First-principles data

β-BeO by DFT-PBE => formation energy per atom -2.7 eV atom⁻¹; vs expt.: BeO (P63mc): formation enthalpy -609.4 kJ/mol (298 K, Kubaschewski thermochemical tables)